{"compound": "hexagonal intermetallic RhCu", "space_group": "P6̄m2, no. 187", "system": "(0001) in-plane biaxial strain of +2%", "method": "SCAN", "V/N [A^3/atom]": 13.0}
{"compound": "orthorhombic intermetallic InGa", "space_group": "Aem2, no. 39", "method": "r²SCAN+D3(BJ)", "calculated energy gap [eV]": 0.00}
{"compound": "L10 iron palladium", "system": "↑↓↑↓ spin stacking of (110) planes", "method": "GGA-PBEsol", "V/N [A^3/atom]": 13.2}
{"compound": "trigonal tantalum molybdenum nitride (TaMo₅N₆)", "space_group": "P3m1, no. 156", "method": "MACE-MPA-0 (machine-learned potential)", "remark": "without LO-TO splitting", "highest-frequency Γ mode without LO–TO splitting [cm-1]": 550}
{"compound": "tetragonal intermetallic Ni₂GaAl", "space_group": "P4/mmm, no. 123", "method": "MACE-MPA-0 (machine-learned potential)", "V/N [A^3/atom]": 12.2}
{"compound": "hcp ruthenium", "space_group": "P6₃/mmc, no. 194", "experiment": "volume 13.55 Å³/atom (diffraction)", "method": "WC", "V/N [A^3/atom]": 13.4}
{"compound": "hexagonal Ge₂Pd₆Si", "space_group": "P6̄, no. 174", "method": "PET-OMAD-S (machine-learned potential)", "remark": "without LO-TO splitting", "highest-frequency Γ mode without LO–TO splitting [cm-1]": 323}
{"compound": "Ga2AlAs3", "space_group": "I-4m2", "method": "GGA-PBE", "K0 [GPa]": 63}